DFT results

Within DFT-PBE, ordered In0.8Ga0.2Sb [#8] ((001) biaxial strain, ε = +2.4%) is found to have a cell parameter a of 15.72 Å, a unit cell dimension b of 4.758 Å, a length of lattice vector c of 11.31 Å, a mass density of 5.228 g/cm3, an avg. NN distance rNN of 2.826 Å and a min. In–1NN distance of 2.878 Å.
A two-dimensional crystal of GeSb2STe3 (-3% in-plane uniaxial strain perpendicular to the shortest lattice vector) was studied in DFT (r2SCAN), where its avg. NN distance rNN equals 2.820 Å, its geometric thickness (center to center of the outermost atoms) equals 11.04 Å and its in-plane strain perpendicular to the loading direction equals 1.254 %.
Sc2BiFeO6 [#8] ((001) biaxial strain, ε = -2%) was studied in PBE+U, where its largest atomic spin magnetic moment equals 3.745 μB.
InAlSb2 [R3m] (-0.75% biaxial strain in the (0001) plane) was studied in DFT-PBE, where its me* equals 0.04 mₑ.
Within HSE06@PBE, B2NP [R3m] (+1.5% biaxial strain in the (0001) plane, other dimensions held) is found to have a calculated min. direct gap of 2.196 eV.
Within PET-MAD-S 1.6 (machine-learned potential), Li2ZnAl [#225] (remark: without LO-TO splitting) is found to have a maximum zone-center phonon frequency (no LO-TO splitting) of 412 cm⁻¹.
Within DFT (r2SCAN), RuMoN2 [#164] is found to have a N(E) within ~0.2 eV of EF of 0.795 states/eV per atom.
As measured, InN (P63mc) has a volume of 15.39 Å³/atom (diffraction). rock-salt InN [Fm-3m] was studied in DFT-PBEsol, where its atomic volume equals 12.6 Å³/atom.
CoNiSi4 [P4/mmm] was studied in PET-OMAD-S (machine-learned potential), where its atomic volume equals 12.7 Å³/atom.
Within DFT-PBE, Ba3Al3SiGe2 [R32] (+3% biaxial strain in the (0001) plane) is found to have a calculated band-gap energy of 0.00 eV.
Within DFT-PBEsol, manganese(II) chromite [#216] is found to have a heat of formation of -1.82 eV/atom.
Within optB86b-vdW, VCrS4 [#187] (remark: doubtful: it includes the strain energy of another functional's geometry) is found to have a heat of formation of -0.93 eV/atom.